DFT results

Within r2SCAN, orthorhombic erbium orthoferrite (remark: 4f moments left out) is found to have a spin moment of Fe of 3.80 μB. As measured, ErFeO3 (Pnma) has an ordered moment of 4.6 μB (for Fe, 43 K).
chalcopyrite zinc germanium phosphide was studied in r2SCAN+D3 (remark: the highest of several in any direction), where its LO phonon at Γ equals 409 cm⁻¹.
Within PBEsol, chromium tribromide [R3̄] is found to have a spin moment of Cr of 2.74 μB. Experiment gives it an ordered moment of 2.83 μB (rhombohedral BiI3 type, for Cr, polarized neutron diffraction).
ErCl3 [C2/m] was studied in B3LYP (remark: it relaxed far from the starting structure; 4f levels left out), where its computed least direct gap equals 7.03 eV.
Mn₂Al₃Si₃O₁₁(OH)₃ [P2₁/m] was studied in LDA, where its bulk modulus equals 156 GPa.
alpha-manganese(II,III) oxide was studied in LAK (remark: in its own antiferromagnetic order), where its magnetic moment equals 0.00 μB/atom. Experimentally, it has a saturation moment per atom of 0.264 μB (body-centred tetragonal, 0 K).
IrGe [Pnma] was studied in vdW-DF-cx, where its lattice constant a equals 5.562 Å, its lattice constant b equals 3.571 Å and its lattice constant c equals 6.248 Å. In experiments on it, a = 5.605, b = 3.484, c = 6.296 Å (orthorhombic MnP-type, Pnma setting, single crystal X-ray diffraction, on the paper's own axes).
Within HSEsol, alpha-manganese sulfate is found to have a lattice constant a of 5.239 Å, a lattice constant b of 8.042 Å and a lattice constant c of 6.767 Å. Measurements on MnSO4 (Cmcm) find a = 5.267, b = 8.046, c = 6.848 Å (diffraction, on the paper's own axes).